{"compound": "GaAl3P2As2", "space_group": "Amm2", "method": "r2SCAN", "lattice constant a [Å]": 3.939, "lattice constant b [Å]": 7.876, "lattice constant c [Å]": 11.14, "density [g/cm³]": 3.484, "mean distance to the nearest neighbour [Å]": 2.397, "shortest distance from Ga to its first shell of neighbours [Å]": 2.389}
{"compound": "AgAlO2", "space_group": "P63/mmc", "method": "r2SCAN", "lattice constant a [Å]": 2.879, "lattice constant c [Å]": 12.25, "density [g/cm³]": 6.298, "mean distance to the nearest neighbour [Å]": 1.965, "mean distance from Al to its 6 nearest neighbours [Å]": 1.916, "experimental value": "a = 2.896, c = 12.219 Å (structure determination)"}
{"compound": "InSbSe", "space_group": "Pm", "method": "r²SCAN+D3(BJ)", "lattice constant a [Å]": 6.806, "lattice constant b [Å]": 4.074, "lattice constant c [Å]": 7.579, "density [g/cm³]": 5.214, "mean distance to the nearest neighbour [Å]": 2.700, "mean distance from In to its 4 nearest neighbours [Å]": 2.690}
{"compound": "cubic AlLiK2F6", "space_group": "Fm-3m", "method": "r2SCAN", "lattice constant a [Å]": 7.797, "density [g/cm³]": 3.168, "mean distance to the nearest neighbour [Å]": 2.034, "experimental value": "a = 7.842 Å (diffraction); AlLiK2F6 (high-temperature form, P3m1): density 2.998 g/cm³ (single crystal, X-ray density, X-ray diffraction)"}
{"compound": "MgLaNi2P2", "space_group": "P-3m1", "method": "PBEsol", "lattice constant a [Å]": 3.961, "lattice constant c [Å]": 6.879, "density [g/cm³]": 6.085, "mean distance to the nearest neighbour [Å]": 2.469}
{"compound": "ordered Hg0.2Zn0.8Te", "space_group": "R3m", "system": "uniaxial [1-100] strain of -1.5%", "method": "HSE06", "lattice constant a [Å]": 4.359, "lattice constant c [Å]": 54.20, "density [g/cm³]": 6.082, "mean distance to the nearest neighbour [Å]": 2.673, "shortest distance from Te to its first shell of neighbours [Å]": 2.654, "longest distance from Te to its first shell of neighbours [Å]": 2.803}
{"compound": "Ga2AsBi", "space_group": "I-42d", "method": "r2SCAN", "lattice constant a [Å]": 6.017, "lattice constant c [Å]": 11.92, "density [g/cm³]": 6.513, "mean distance to the nearest neighbour [Å]": 2.542, "mean distance from Bi to its 4 nearest neighbours [Å]": 2.725}
{"compound": "TiSTe", "space_group": "R-3m", "method": "r²SCAN+D3(BJ)", "lattice constant a [Å]": 3.580, "lattice constant c [Å]": 38.08, "density [g/cm³]": 4.893, "mean distance to the nearest neighbour [Å]": 2.526}
{"compound": "AgRhTe4", "space_group": "P2/m", "method": "r2SCAN", "lattice constant a [Å]": 5.303, "lattice constant b [Å]": 4.083, "lattice constant c [Å]": 7.517, "density [g/cm³]": 7.360, "mean distance to the nearest neighbour [Å]": 2.680, "mean distance from Rh to its 6 nearest neighbours [Å]": 2.674}
{"compound": "MoZnO4", "space_group": "P21/c", "system": "-0.5% isotropic strain within the (001) plane", "method": "r2SCAN", "lattice constant a [Å]": 5.980, "lattice constant b [Å]": 10.19, "mean distance to the nearest neighbour [Å]": 1.785, "shortest distance from Mo to its first shell of neighbours [Å]": 1.760, "longest distance from Mo to its first shell of neighbours [Å]": 1.761}
{"compound": "Ir2HfMg", "space_group": "Fm-3m", "method": "PBEsol", "lattice constant a [Å]": 6.321, "density [g/cm³]": 15.44, "mean distance to the nearest neighbour [Å]": 2.737}
{"compound": "In3Pd2", "space_group": "P-3m1", "system": "-1.6% isotropic strain within the (0001) plane", "method": "r2SCAN", "remark": "doubtful: the k-mesh, or the interpolation on it, may be too coarse", "lattice constant a [Å]": 4.475, "lattice constant c [Å]": 5.649, "shortest distance from In to its first shell of neighbours [Å]": 2.724, "strain normal to the (0001) plane [%]": 1.343, "experimental value": "unstrained In3Pd2 (P-3m1): a = 4.537, c = 5.508 Å"}
{"compound": "GaCdSbS", "space_group": "R3m", "system": "-1.6% isotropic strain within the (11-20) plane", "method": "HSE06", "lattice constant a [Å]": 4.228, "lattice constant c [Å]": 20.43, "density [g/cm³]": 5.223, "mean distance to the nearest neighbour [Å]": 2.458, "shortest distance from Ga to its first shell of neighbours [Å]": 2.320, "longest distance from Ga to its first shell of neighbours [Å]": 2.613}
{"compound": "ordered In0.2Al0.8Sb", "space_group": "Imm2", "method": "r2SCAN", "lattice constant a [Å]": 4.418, "lattice constant b [Å]": 22.10, "lattice constant c [Å]": 6.248, "density [g/cm³]": 4.527, "mean distance to the nearest neighbour [Å]": 2.685}
{"compound": "Al3Ni5", "space_group": "Cmmm", "method": "r2SCAN", "lattice constant a [Å]": 6.581, "lattice constant b [Å]": 7.393, "lattice constant c [Å]": 3.728, "density [g/cm³]": 6.855, "mean distance to the nearest neighbour [Å]": 2.429, "experimental value": "density 6.7 g/cm³"}
{"compound": "ordered IrCo2Al0.5Ga2.5", "space_group": "I4/mmm", "method": "r2SCAN", "lattice constant a [Å]": 4.122, "lattice constant c [Å]": 17.48, "density [g/cm³]": 11.14, "mean distance to the nearest neighbour [Å]": 2.495}
{"compound": "zincblende BeSe", "method": "r²SCAN+D3(BJ)", "lattice constant a [Å]": 5.138, "density [g/cm³]": 4.309, "mean distance to the nearest neighbour [Å]": 2.225, "shortest distance from Be to another atom [Å]": 2.225, "experimental value": "a = 5.139 Å (sphalerite, 298 K), density 4.315 g/cm³ (sphalerite)"}
{"compound": "ordered In0.75Al0.25Sb0.75As0.25", "space_group": "Cm", "system": "uniaxial [100] strain of -1%", "method": "r2SCAN", "lattice constant a [Å]": 8.872, "lattice constant b [Å]": 8.982, "lattice constant c [Å]": 7.738, "density [g/cm³]": 5.318, "mean distance to the nearest neighbour [Å]": 2.624, "shortest distance from As to its first shell of neighbours [Å]": 2.480}
{"compound": "Al2B3N5", "space_group": "Imm2", "system": "3 GPa", "method": "r2SCAN", "lattice constant a [Å]": 2.749, "lattice constant b [Å]": 13.68, "lattice constant c [Å]": 3.989, "density [g/cm³]": 3.464, "mean distance to the nearest neighbour [Å]": 1.633, "shortest distance from N to its first shell of neighbours [Å]": 1.575}
{"compound": "L12 Pt3Zr", "method": "r2SCAN", "lattice constant a [Å]": 4.022, "density [g/cm³]": 17.27, "mean distance to the nearest neighbour [Å]": 2.844, "shortest distance from Pt to its first shell of neighbours [Å]": 2.844, "longest distance from Pt to its first shell of neighbours [Å]": 2.844, "experimental value": "a = 3.99 Å"}
{"compound": "NiV3Ta2", "space_group": "R-3m", "method": "r2SCAN", "lattice constant a [Å]": 4.903, "lattice constant c [Å]": 12.41, "density [g/cm³]": 11.06, "mean distance to the nearest neighbour [Å]": 2.600}
{"compound": "WPO4", "space_group": "Amm2", "method": "r2SCAN", "remark": "doubtful: two programs disagree under PBEsol", "lattice constant a [Å]": 6.490}
{"compound": "MnTiTe4", "space_group": "P-3m1", "system": "1.5 GPa", "method": "r²SCAN+rVV10", "lattice constant a [Å]": 3.804, "lattice constant c [Å]": 12.40, "density [g/cm³]": 6.551, "mean distance to the nearest neighbour [Å]": 2.717, "shortest distance from Te to its first shell of neighbours [Å]": 2.674, "longest distance from Te to its first shell of neighbours [Å]": 2.760}
{"compound": "SnSb2S2Te2", "space_group": "R3m", "method": "r²SCAN+rVV10", "lattice constant a [Å]": 4.142, "lattice constant c [Å]": 39.99, "density [g/cm³]": 5.715, "mean distance to the nearest neighbour [Å]": 2.876, "shortest distance from Sn to its first shell of neighbours [Å]": 2.920, "longest distance from Sn to its first shell of neighbours [Å]": 3.227}
{"compound": "gamma-WO3", "method": "PBEsol", "lattice constant a [Å]": 7.613, "lattice constant b [Å]": 7.503, "lattice constant c [Å]": 10.78, "density [g/cm³]": 7.036, "mean distance to the nearest neighbour [Å]": 1.798, "β of the conventional cell [°]": 134.7, "experimental value": "a = 7.297, b = 7.528, c = 7.68 Å (monoclinic, powder, P21/n setting, XRD Rietveld refinement, on the paper's own axes), density 7.16 g/cm³ (crystalline, approximate)"}
{"compound": "Zr3S2Se4", "space_group": "R3", "system": "uniaxial [0001] strain of -1%", "method": "r²SCAN+D3(BJ)", "lattice constant a [Å]": 6.492, "lattice constant c [Å]": 18.07, "density [g/cm³]": 4.937, "mean distance to the nearest neighbour [Å]": 2.616, "shortest distance from Se to its first shell of neighbours [Å]": 2.685, "longest distance from Se to its first shell of neighbours [Å]": 2.695}
{"compound": "Al6PAs5", "space_group": "C222", "system": "-0.75% isotropic strain within the (001) plane", "method": "r2SCAN", "lattice constant a [Å]": 5.600, "lattice constant b [Å]": 16.80, "lattice constant c [Å]": 5.682, "density [g/cm³]": 3.527, "mean distance to the nearest neighbour [Å]": 2.420, "shortest distance from Al to its first shell of neighbours [Å]": 2.385}
{"compound": "2H-SnS2", "space_group": "P-3m1", "system": "at 1.5 GPa", "method": "r²SCAN+D3(BJ)", "lattice constant a [Å]": 3.639, "lattice constant c [Å]": 5.739, "density [g/cm³]": 4.612, "mean distance to the nearest neighbour [Å]": 2.559, "shortest distance from Sn to its first shell of neighbours [Å]": 2.559, "longest distance from Sn to its first shell of neighbours [Å]": 2.559, "experimental value": "SnS2 (berndtite, P-3m1) at ambient pressure: density 4.5 g/cm³ (synthetic); SnS2 (trigonal layered, P-3m1) at ambient pressure: a = 3.646, c = 5.893 Å (single crystal, single-crystal XRD)"}
{"compound": "ordered Sc0.2Ga0.4Al0.4N", "space_group": "R3m", "method": "HSE06", "lattice constant a [Å]": 3.189, "lattice constant c [Å]": 39.37, "density [g/cm³]": 4.430, "mean distance to the nearest neighbour [Å]": 1.931, "shortest distance from N to its first shell of neighbours [Å]": 1.885, "longest distance from N to its first shell of neighbours [Å]": 2.123}
{"compound": "CdSb2", "space_group": "P-3m1", "method": "r2SCAN", "lattice constant a [Å]": 4.187, "lattice constant c [Å]": 5.573, "density [g/cm³]": 6.984, "mean distance to the nearest neighbour [Å]": 3.019}
{"compound": "AlNaSi", "space_group": "P4/nmm", "method": "PBEsol", "lattice constant a [Å]": 4.106, "lattice constant c [Å]": 7.297, "density [g/cm³]": 2.107, "mean distance to the nearest neighbour [Å]": 2.744, "experimental value": "a = 4.125, c = 7.368 Å (tetragonal anti-PbFCl type, single crystal, single-crystal X-ray diffraction)"}
{"compound": "AlLuMgO4", "space_group": "Imma", "system": "uniaxial [010] strain of +2%", "method": "r2SCAN", "lattice constant a [Å]": 5.962, "lattice constant b [Å]": 6.400, "lattice constant c [Å]": 8.529, "density [g/cm³]": 5.925, "mean distance to the nearest neighbour [Å]": 1.987, "shortest distance from Al to its first shell of neighbours [Å]": 1.919}